Experimentally, AcCl3 (P63/m) has a volume of 28.74 Å³/atom (diffraction). Calculations on AcCl3 (P63/m, no. 176) with r2SCAN+rVV10 yield an atomic volume of 28.6 Å³ per atom.

Calculations on Hf3TiNi2Si4 (Cm, no. 8) with r2SCAN yield a rigidity modulus of 91 GPa and a modulus of elasticity in tension of 232 GPa.

Experiment gives CrSi2 (hexagonal, P6222) a formation enthalpy of -100.5 kJ/mol (298 K). With r2SCAN, we obtain for CrSi2 (Fddd) a ΔEf of -0.20 eV per atom.

With HSE06, we obtain for Be2AsI (Pmmn) a calculated energy band gap of 1.74 eV.

Calculations on CsCl-type TmAu (Pm-3m) with PBE yield a rigidity modulus of 35.6 GPa and a modulus of elasticity in tension of 95 GPa.

Calculations on Tl3W2Br9 (P-3m1, no. 164) with r2SCAN+rVV10 yield a maximum local magnetic moment of 1.80 μB, a magnetization of 0.00 T and an energy of the lowest non-ferromagnetic order relative to the ferromagnetic state of -87.4 meV per magnetic atom.

With PBE, we obtain for K2Mn(SeO3)2 (R-3m) a calculated Eg (direct) of 2.10 eV.

With r2SCAN+U, we obtain for Pb2Mn2O5 (Pnma) a maximum local magnetic moment of 3.39 μB, a magnetization of 0.00 T and an energy of the lowest non-ferromagnetic order relative to the ferromagnetic state of -7 meV per magnetic atom.

With r2SCAN+U, we obtain for LiFe(SeO3)2 (I-42d, no. 122) an atomic volume of 14.3 Å³ per atom.

Calculations on LuOs3B2 (P6/mmm, no. 191) with PBE yield a D_calc of 15.96 g/cm³, a crystal binding energy relative to isolated atoms of 7.30 eV per atom and a total DOS at the Fermi energy of 0.46 per eV per atom.

With r2SCAN+rVV10, we obtain for AgZr3Se6 (P-31m, no. 162) a magnetization M of 0.00 μB/atom.

Calculations on Ta2V3CoOs2 (Pm, no. 6) with r2SCAN yield a ΔEf of -0.23 eV per atom.